wurtzite-derived magnesium germanium nitride, (001) plane strained biaxially by +0.75% by PBE -> computed band gap 2.7 eV [observed: MgGeN2 (Pna21): band gap 4.28 eV (film, optical transmittance)]
Gd3EuB24 (gadolinium europium boride) [P4/mmm, no. 123] by PBE+U -> net moment 0.0 μB per atom
GeScInSe4 [I-4m2, no. 119], (001) plane strained biaxially by +2% by PET-MAD-S 1.6 (machine-learned potential) -> volume 25 Å³ per atom
Mn2Fe3Ni7 [Fmmm], -1% biaxial strain in the (001) plane by PBEsol -> density of states within about 0.4 eV of the Fermi level 1.133 states/eV per atom, spin polarisation near the Fermi level -3.28 %, largest spin moment on one atom 2.702 μB, energy relative to the unstrained cell 2.790 meV/atom, mean in-plane stress, positive in tension -4.118 GPa
potassium lead tribromide (KPbBr3) [Pm-3m, no. 221], at 2 GPa by PBE+D3(BJ) -> volume 38 Å³ per atom
wurtzite InSb [P63mc], +2.25% shear strain between [1-100] and [11-20] by LDA -> computed band gap 0.0 eV [observed: unstrained InSb (sphalerite, F-43m): band gap 0.17 eV (300 K, direct)]
Y2Sc2AlIn3N8 [P2], -1.5% uniaxial strain along [001] by CHGNet 0.3.0 (machine-learned potential) -> energy relative to the unstrained cell 1.330 meV/atom, uniaxial stress, positive in tension -2.280 GPa
CrO2 [Pnma], spins alternating (010) planes by PBE -> largest spin moment on one atom 1.778 μB
Sc2InN3 (scandium indium nitride) [C2/c, no. 15] by SevenNet-0 (machine-learned potential) -> energy relative to the Immm order -2.298 meV/atom
intermetallic Hf2FeCo3 [P6_3/mmc, no. 194] by PBE -> volume 14 Å³ per atom
MgHg3O4 (magnesium mercury oxide) [Pm, no. 6] by PBEsol -> density 8.962 g/cm³, mean distance to the nearest neighbour 2.115 Å, lattice constant a 5.850 Å, lattice constant b 3.501 Å, lattice constant c 6.243 Å, β of the conventional cell 90.32 °
rhombohedral Bi2Se3 [R-3m], at 3 GPa by PBE+D3(BJ) -> lattice constant a 4.078 Å, lattice constant c 27.55 Å, density 8.224 g/cm³, mean distance to the nearest neighbour 2.874 Å, shortest distance from Se to its first shell of neighbours 2.837 Å, longest distance from Se to its first shell of neighbours 3.023 Å [observed: Bi2Se3 (R-3m) at ambient pressure: density 7.51 g/cm³ (298 K); Bi2Se3 (Sb2Te3 type, R-3m) at ambient pressure: a = 4.14, c = 28.6 Å]
Y2InGaO6 (yttrium indium gallium oxide) [P-6m2, no. 187], at the lattice parameters of Sc2InGaO6 by HSEsol -> computed band gap 4.3 eV
hafnium orthosilicate (HfSiO4) [F-43m, no. 216], -2.4% biaxial strain in (001), no Poisson relaxation by HSE06@PBE -> computed smallest direct gap 6.430 eV
In2BAlN4 [Pm, no. 6] by PBE -> mean electron mass 0.14 electron masses
B2AsSb [P3m1, no. 156], (0001) plane strained biaxially by -1.6% by PBEsol -> lowest optical phonon at the zone centre (negative if imaginary) 104.9 cm⁻¹
intermetallic ScRuZn2 [Fm-3m, no. 225] by PBE -> lattice constant a 6.286 Å, density 7.402 g/cm³, mean distance to the nearest neighbour 2.722 Å
TaNb5N6 (tantalum niobium nitride) [Pmm2, no. 25] by TPSS (remark: doubtful: it includes the strain energy of another functional's geometry) -> energy of formation -1.2 eV per atom
Cu3Ti-type Cu3Sn, (001) plane strained biaxially by -1.5% by LDA -> volume 13 Å³ per atom [observed: unstrained Cu3Sn (Pmmn): volume 14.05 Å³/atom (diffraction)]
Sn2BiNbO6 (tin bismuth niobium oxide) [Pmm2, no. 25] by HSE06@PBE -> computed band gap 2.6 eV
FeB2 [P6/mmm], -1.2% uniaxial strain along [0001] by PBEsol -> density of states within about 0.2 eV of the Fermi level 0.605 states/eV per atom, mean Fermi velocity 3.569 10⁵ m/s, spin polarisation near the Fermi level -38.90 %, largest spin moment on one atom 0.575 μB, energy relative to the unstrained cell 0.635 meV/atom, uniaxial stress, positive in tension -2.639 GPa
silicon dioxide (SiO2) [Pna2_1, no. 33] by PBE -> volume 15 Å³ per atom [observed: SiO2 (P3121): volume 12.58 Å³/atom (diffraction)]
La3ScO6 (lanthanum scandium oxide) [R3, no. 146] by PBEsol -> energy of formation -3.4 eV per atom
ZrTeO4 [Cmmm, no. 65] by PBEsol -> computed smallest direct gap 1.666 eV
RbFe2S3 (rubidium iron sulfide) [Cmcm, no. 63] by PBE -> longest distance from S to its first shell of neighbours 2.192 Å
InGaN2 (indium gallium nitride) [R3m, no. 160] by RPBE+D3 -> computed smallest direct gap 0.154 eV [observed: In0.5Ga0.5N (alloy, wurtzite, P63mc): band gap 1.75 eV (film, 295 K, optical absorption)]
Pt3PdSi4 (platinum palladium silicide) [Pmc2_1, no. 26], uniaxial [100] strain of -1.5%, laterally clamped by PBE -> density of states within about 0.4 eV of the Fermi level 0.250 states/eV per atom
Cr2PAs [P-6m2, no. 187], at 3 GPa by optB88-vdW -> density of states within about 0.2 eV of the Fermi level 0.638 states/eV per atom, spin polarisation near the Fermi level 24.22 %, largest spin moment on one atom 2.131 μB
alpha-strontium disilicide by r2SCAN -> bulk modulus 63 GPa [observed: bulk modulus 50.3 GPa (SrSi2 type)]
LiInSn2As4 [I-4], at 3 GPa by PBE -> hole mass (harmonic mean over directions) 0.121 m_e
intermetallic Ti3Al5 [Pmmm, no. 47] by EAM (force field) -> volume 17 Å³ per atom
In3AlGa2Se6 (indium aluminum gallium selenide), freestanding sheet, +1.2% in-plane biaxial strain by PW91 -> hole mass (harmonic mean over directions) 2.616 m_e